DFT results

Crystal & Symmetry & Case & measured & Method & Remark & Result \\
\hline
B4 Ge1 Zn1 & Pmmm, No. 47 & - & - & r2SCAN meta-GGA & - & density of electronic states g(E) within roughly 0.2 eV on either side of the Fermi level 0.197 states/eV per atom \\
orthorhombic TiVO$_4$ & Imm2, No. 44 & - & - & DFT (PBE) & - & atomic volume 11 Å³/atom \\
orthorhombic KCu$_2$AuO$_2$ & Imm2, No. 44 & - & - & MACE-MPA-0 (machine-learned potential) & without LO-TO splitting & top zone-centre optical mode 650 cm⁻¹ \\
cubic Al$_4$Sb$_3$P & P$\bar{4}$3m, No. 215 & - & - & GW (G₀W₀@PBE) & - & theoretical smallest direct gap 1.423 eV \\
rhombohedral MgPtO$_2$ & R$\bar{3}$m, No. 166 & - & - & SevenNet-0 (machine-learned potential) & without LO-TO splitting & top zone-centre optical mode 581 cm⁻¹ \\
trigonal GaAlAs$_2$ & P3m1, No. 156 & - & - & r2SCAN meta-GGA & - & ρ 4.483 g/cm³; ⟨d$_{NN}$⟩ 2.454 Å; lattice parameter a 4.001 Å; cell length c 6.588 Å; average distance from the As site to its 4 nearest neighbors 2.457 Å \\
cubic Mn & Im$\bar{3}$m, No. 229 & under 3 GPa & Mn (I-43m) at ambient pressure: volume 12.20 Å³/atom (diffraction) & DFT (PBEsol) & - & atomic volume 10 Å³/atom \\
rhombohedral Zr$_2$RhAuSn$_2$ & R3m, No. 160 & - & - & HSE06@PBE & - & theoretical E$_{gap}$ 1.1 eV \\
WMoO$_6$ & - & free-standing 2D crystal & - & HSE06 hybrid DFT & doubtful & electron affinity (EA) 7.3 eV \\
monoclinic ZrTi$_6$PtSi$_8$ & Pm, No. 6 & under 5 GPa & - & r2SCAN meta-GGA & - & longest Pt–neighbour distance in the first coordination sphere 2.811 Å; dilatation ΔV/V -3.171 % \\
monoclinic PdNi$_2$ & C2/c, No. 15 & -0.8% (010) biaxial strain & - & PET-OMat-S (machine-learned potential) & - & atomic volume 12 Å³/atom \\
cubic GeHf$_5$N$_8$ & F$\bar{4}$3m, No. 216 & - & - & MACE-MPA-0 (machine-learned potential) & without LO-TO splitting & top zone-centre optical mode 780 cm⁻¹ \\
monoclinic InBNSb & Cm, No. 8 & - & - & DFT (PBEsol) & doubtful: it relaxed to a cell whose proportions differ from the given one's by over 8% & atomic volume 18 Å³/atom \\
tetragonal CrWVO$_6$ & P$\bar{4}$2$_1$m, No. 113 & -1.2% (001) biaxial strain & - & DFT (PBEsol) & - & lattice parameter a 4.542 Å; cell length c 8.832 Å; ρ 6.977 g/cm³; ⟨d$_{NN}$⟩ 1.921 Å; shortest center-to-vertex distance in the W coordination polyhedron 1.923 Å; longest W–neighbour distance in the first coordination sphere 1.951 Å \\
monoclinic Sn$_4$S$_7$Se & Pm, No. 6 & - & - & PBE+D3(BJ) & - & E$_{form}$ -0.5 eV atom⁻¹ \\
orthorhombic Ni$_2$GaBi & Pmn2$_1$, No. 31 & +1.6% equibiaxial strain in (001), other strain components zero & - & DFT (PBE) & - & density of electronic states g(E) within roughly 0.2 eV on either side of the Fermi level 0.612 states/eV per atom; strain energy 4.681 meV/atom; average in-plane stress (tensile positive) 2.978 GPa \\
tetragonal Ga$_4$PAs$_3$ & P$\bar{4}$m2, No. 115 & using the Al$_4$PAs$_3$ cell parameters & Ga4PAs3 (alloy, F-43m): band gap 1.72 eV (film, photoluminescence) & HSE06 hybrid DFT & - & theoretical E$_{gap}$ 1.4 eV \\
hexagonal Ba$_2$AgAuBi$_2$ & P$\bar{6}$m2, No. 187 & under uniaxial strain of -2% in the [0001] direction & - & DFT-LDA & without LO-TO splitting & top zone-centre optical mode 137 cm⁻¹ \\
SnBiSbTe$_4$ & - & free-standing 2D crystal & - & PBE0@PBE & - & electron affinity (EA) 4.0 eV \\
orthorhombic VMoSi$_4$ & Cmmm, No. 65 & - & - & r2SCAN meta-GGA & - & density of electronic states g(E) within roughly 0.2 eV on either side of the Fermi level 0.330 states/eV per atom \\
MoCrB8 & C2/m & - & - & DFT (PBE) & - & lattice parameter a 7.464 Å; unit-cell edge length b 2.912 Å; cell length c 7.441 Å; ρ 4.865 g/cm³; ⟨d$_{NN}$⟩ 1.832 Å; cell angle beta (conventional cell) 98.29 ° \\
ZrSSe & - & sheet & - & r2SCAN meta-GGA & - & theoretical smallest direct gap 1.547 eV \\
tetragonal TaW$_3$Si$_8$ & I4/mmm, No. 139 & under uniaxial strain of +3% in the [001] direction & - & DFT (PBEsol) & - & density of electronic states g(E) within roughly 0.4 eV on either side of the Fermi level 0.244 states/eV per atom \\
BaSrRu2O6 & Amm2 & +1% biaxial strain in the (010) plane & - & DFT (PBE) & - & density of electronic states g(E) within roughly 0.2 eV on either side of the Fermi level 0.621 states/eV per atom; strain energy 2.848 meV/atom; average in-plane stress (tensile positive) 3.266 GPa \\